Calculations on C2N4O4S3 [#15] with r²SCAN+D3(BJ) yield a length of lattice vector a of 13.78 Å, a b-axis length of 8.434 Å, a c lattice constant of 8.393 Å, a D_calc of 2.058 g/cm^3, a ⟨d_NN⟩ of 1.378 Å and a cell angle beta (conventional cell) of 127.4 degrees. In the lab, it shows b = 8.436 Å (single crystal, 293 K, single-crystal X-ray diffraction, on the paper's own axes).
With HSE06, we obtain for Mn2Fe3In4 [#164] (at 12 GPa) an average DOS within approximately ±0.2 eV of the Fermi level of 0.251 states/eV per atom, a spin polarisation in the vicinity of the Fermi level of -31.18 % and a highest spin moment of any atom of 3.929 Bohr magnetons.
Calculations on MgCd2Zn3Te6 [#25] with HSE06 yield a computed E_g^dir of 1.964 eV.
With PET-OMat-S (machine-learned potential), we obtain for PtRu2NiGe4 [#6] a formation energy from the elements of -0.3 eV atom⁻¹.
With PBEsol+DMFT, we obtain for C12H10CuN12 [#2] (-0.75% biaxial strain in the (001) plane) a computed energy band gap of 2.1 eV.
With rVV10, we obtain for C5H4N2O3Te2 [#2] (remark: doubtful: the cell isn't fully relaxed) a volume of 14 Å3/atom.
Calculations on Sc6C [#162] with PET-OMAD-S (machine-learned potential) yield a formation energy from the elements of -0.2 eV atom⁻¹.
With r2SCAN, we obtain for MnWN2 [#194] (remark: doubtful) a B_0 of 267 GPa.
Calculations on V4Re5 [I4/mmm] with PET-OMat-S (machine-learned potential) yield a single-crystal elastic constant C44 of 135.2 GPa, a Poisson's ratio (Hill) of 0.292, a polycrystalline longitudinal sound velocity of 5.540 km/s, a shear sound speed (polycrystalline) of 3.005 km/s and a Debye temperature from elastic constants of 412.1 K.
With MS-B86bl, we obtain for YRuPO [P4/nmm] (+1% biaxial strain in the (001) plane) an average DOS within approximately ±0.2 eV of the Fermi level of 0.302 states/eV per atom.
Calculations on full-Heusler MnCo2Si (+1.2% biaxial strain in the (001) plane) with r2SCAN yield a computed energy band gap of 0.0 eV. Measurements on unstrained MnCo2Si (full-Heusler, Fm-3m) find a band gap of 0 eV (metallic, no gap).
With PBEsol, we obtain for Al4Zr2C5 [R-3m] (+0.75% biaxial strain in the (10-10) plane) a volume of 12 Å3/atom. Measurements on unstrained Al4Zr2C5 (R3m) find a volume of 11.86 Å³/atom (diffraction).
With HSE06+D3(BJ), we obtain for C4H9N7 [#11] (at 4 GPa) a computed energy band gap of 6.2 eV.
Calculations on silver aluminum telluride [#38] with PBEsol yield a B_0 of 47 GPa.
Calculations on InGaAl2N4 [#12] with r2SCAN yield a computed energy band gap of 2.7 eV.
Calculations on BaPbHfNbO6 [#119] with vdW-DF3-opt1 (remark: doubtful: the average over energy may be far from the value at the Fermi level itself, and can even change the other way) yield an average DOS within approximately ±0.4 eV of the Fermi level of 0.320 states/eV per atom.
Calculations on C8H7BrO2 [#2] (at 8 GPa) with HSE06+D3(BJ) (remark: doubtful: the cell isn't fully relaxed) yield a computed E_g^dir of 2.918 eV and a hole conductivity effective mass (directional harmonic mean) of 1.687 m₀.
Calculations on Co3Mn2Pd2Ni [#115] with PBEsol (remark: doubtful) yield a spin polarisation in the vicinity of the Fermi level of -28.53 %.
Calculations on BaIn2 [#74] with r²SCAN+rVV10 yield a formation energy from the elements of -0.7 eV atom⁻¹.
With B1WC, we obtain for Na2CuAsO4 [#1] (on the lattice of Ag2CuAsO4) a computed E_g^dir of 2.197 eV.
With TASK, we obtain for Ga4NAs3 [#156] (on the lattice of Ga4NP3) an average DOS within approximately ±0.2 eV of the Fermi level of 0.034 states/eV per atom.
Calculations on Pb2FeTaO6 [Pmm2] (+2% uniaxial strain along [001], other dimensions held) with HSE12s (remark: not the ground state) yield a magnetization M of 0.5 μB/atom.
With r2SCAN, we obtain for Pb4Bi2O [#139] an average DOS within approximately ±0.2 eV of the Fermi level of 0.189 states/eV per atom.
With PBEsol, we obtain for In4B2Sb3As3 [P-4m2] a B_0 of 61 GPa.
Calculations on Ga2Se2Te [#109] (-0.5% biaxial strain in the (100) plane) with HSE06 yield a computed energy band gap of 2.6 eV.
Calculations on CsSnSb [#186] with r2SCAN yield a formation energy from the elements of -0.4 eV atom⁻¹.
Calculations on AgCu2AsTe3S [#8] with r2SCAN yield an average DOS within approximately ±0.2 eV of the Fermi level of 0.112 states/eV per atom.
Calculations on AgSbH6 [#123] (P4/mmm order with 33% unlike pairs) with MS2 (remark: doubtful: it includes the strain energy of another functional's geometry) yield an E − E(Fm-3m ordering) of 86.40 meV per atom.
Calculations on Li2MnCl4 [I-4] with PET-OMat-S (machine-learned potential) yield a formation energy from the elements of -1.7 eV atom⁻¹.
With LDA, we obtain for ZrPtS4 [#10] (+2% biaxial strain in the (100) plane, other dimensions held) a m_e* of 0.45 m₀.
With SG4, we obtain for Au2Ag2Ga [#63] an average DOS within approximately ±0.2 eV of the Fermi level of 0.263 states/eV per atom and an E − E(C2/c) of 47.67 meV per atom.
Calculations on In2SnGeGa2Se6 [Amm2] with PBEsol yield a formation energy from the elements of -0.4 eV atom⁻¹.